| Formula | Symmetry | Case | Functional | Remark | Result | lab value |
|---|---|---|---|---|---|---|
| Cr3Si-type Mo3Si | - | - | isotropic Eliashberg theory in r²SCAN | - | isotropic Eliashberg Tc 0.8 K | superconducting temperature = 1.3 K |
| BaAg2F4 | Pnma | (001) surface | r2SCAN meta-GGA | - | surface energy 0.39 J/m^2 | - |
| TiNiGa | P-62m | - | DFT (PBEsol) | - | net magnetic moment μ 0.00 μB per atom | - |
| monoclinic NdFeGe2 (neodymium iron germanide) | P2_1/m | (100) surface, without spin polarization | DFT-LDA | - | WF 3.25 eV | - |
| diopside (CaMgSi2O6) | C2/c | (110) surface | r2SCAN meta-GGA | - | surface energy 1.06 J/m^2 | - |
| monoclinic Pr6P5 (praseodymium phosphide) | C2/m | - | r2SCAN meta-GGA | 4f moments left out; the magnetic order is undecided | net magnetic moment μ 0.09 μB per atom | - |
| monoclinic SrSnGeO5 | C2/c | - | an independent-particle absorption spectrum (r²SCAN, shifted to HSE06's gap) | - | calculated optical absorption edge minus bandgap 0.50 eV; birefringence at 589 nm 0.037; index of refraction n for 589 nm light 1.82 | - |
| rhombohedral Mn2InCr3Se8 (manganese indium chromium selenide) | R-3m | - | DFT (PBEsol) | - | E_form -0.41 eV/atom | - |
| triclinic VS2Br2 | P-1 | - | r²SCAN+rVV10 | - | net magnetic moment μ 0.00 μB per atom | - |
| tetragonal intermetallic In2AlBi3 | I-4m2 | - | r²SCAN+rVV10 | - | phonon mean-free-path at a normalised accumulated thermal conductivity of 0.5 at 300 K (Peierls–Boltzmann equation, r²SCAN) 105.3 nm; r2SCAN+rVV10 four-phonon scattering fraction for heat-carrying modes at 300 K 41.8 % | - |
| monoclinic intermetallic Mn2Pd5Au5 | C2/m | - | r2SCAN meta-GGA | - | D_calc 14.10 g cm⁻³; E_hull (compound itself excluded from the hull) 9 meV/atom; crystal binding energy relative to isolated atoms 3.95 eV/atom; electronic density of states at the Fermi level N(EF) 0.29 per eV per atom | - |
| Ba2AlSn2F11 | P32 | - | TASK | - | calculated energy difference ΔEg between the smallest direct and fundamental band gaps in TASK 0.02 eV | - |